compound  space group  system  method  remark  result  experiment
cubic NiAg₃  Pm3̄m, cubic  (111) facet, 11.3 Å film  DFT-PBE  -  work function 4.7 eV  -
rhombohedral ordered MgGe₀.₅Si₀.₅O₃  R3, rhombohedral  tin dopant on a magnesium site (SnMg) (site 2 of 2), 1 in 8  DFT (LDA)  doubtful  substitution energy 6.4 eV  -
rhombohedral GaSbP₆  R3m, rhombohedral  (112̄0) facet, 7.3 Å film  PET-OMAD-S (machine-learned potential)  -  surface energy 0.4 J/m2  -
tetragonal LaYO₂H₂  P4/nmm, tetragonal  -  DFT (LDA)  doubtful  hole mass (harmonic mean over directions) 0.878 m_e  -
monoclinic magnesium metavanadate  C2/m, monoclinic  -  DFT-PBEsol  -  volume 13 Å³/atom  volume = 11.28 Å³/atom (diffraction)
trigonal MgCd₃Zn₂O₆  P3m1, trigonal  -  DFT-PBEsol  -  formation energy -1.4 eV/atom  -
TlSe-type InTlTe2  I4/mcm  (101) surface, 5.4 Å film  optB88-vdW  doubtful: the cells may differ in a second way, such as a distortion that only some of them made, so their differences needn't come from the stated change  electron affinity 3.6 eV  -
B2 nickel monoaluminide  -  (110) facet, 8.1 Å film  MEAM (force field)  -  surface energy 1.7 J/m2  -